DFT results

| Crystal | Symmetry | System | Functional | Result | lab value |
|---|---|---|---|---|---|
| PtMgPb | Imma, no. 74 | - | PET-OMAD-S (machine-learned potential) | shear modulus (Hill average) 33.43 GPa; Young's modulus (Hill average) 87.20 GPa; Poisson's ratio (Hill average) 0.304; longitudinal speed of sound in a polycrystal 3.199 km/s; transverse speed of sound in a polycrystal 1.697 km/s; elastic Debye temperature 206.8 K | - |
| MgCdHg3Se5 | Imm2 | - | DFT (PBEsol) | shear modulus (Hill average) 14.36 GPa; Young's modulus (Hill average) 39.35 GPa; Poisson's ratio (Hill average) 0.370; longitudinal speed of sound in a polycrystal 3.224 km/s; transverse speed of sound in a polycrystal 1.465 km/s; elastic Debye temperature 161.7 K | - |
| HfZr₂Si₃C₆ | P31m, no. 157 | - | MACE-MPA-0 (machine-learned potential) | shear modulus (Hill average) 39.78 GPa; Young's modulus (Hill average) 110.3 GPa; elastic constant C11 233.0 GPa; elastic constant C12 131.7 GPa; elastic constant C13 122.3 GPa; elastic constant C33 236.3 GPa | - |
| SnSi₇ | I-42m, no. 121 | - | GFN1-xTB (tight binding) | shear modulus (Hill average) 40.44 GPa; Young's modulus (Hill average) 104.9 GPa; elastic constant C11 125.6 GPa; elastic constant C12 67.03 GPa; elastic constant C13 66.13 GPa; elastic constant C33 125.1 GPa | - |
| W₂V₂Ge₃Si₅ | Pm, no. 6 | - | SevenNet-0 (machine-learned potential) | shear modulus (Hill average) 67.74 GPa; Young's modulus (Hill average) 181.4 GPa | - |
| tetragonal palladium oxide | P4₂/mmc, no. 131 | - | DFT (r2SCAN) | shear modulus (Hill average) 36.63 GPa; Young's modulus (Hill average) 103.0 GPa; elastic constant C11 248.4 GPa; elastic constant C12 99.09 GPa; elastic constant C13 163.3 GPa; elastic constant C33 353.9 GPa | - |
| α-germanium telluride | - | - | DFT (PBEsol) | shear modulus (Hill average) 29.62 GPa; Young's modulus (Hill average) 71.45 GPa; elastic constant C11 102.0 GPa; elastic constant C12 20.05 GPa; elastic constant C13 23.37 GPa | shear modulus 23.4 GPa (ultrasonic pulse-echo time of flight), Young's modulus 50.9 GPa (resonant ultrasound spectroscopy at room temperature) |
| Hg₃S₂Se | Imm2, no. 44 | on the lattice of Cd3S2Se | PET-OMat-S (machine-learned potential) | shear modulus (Hill average) 15.83 GPa; Young's modulus (Hill average) 43.23 GPa; Poisson's ratio (Hill average) 0.365; longitudinal speed of sound in a polycrystal 3.147 km/s; transverse speed of sound in a polycrystal 1.449 km/s; elastic Debye temperature 161.3 K | - |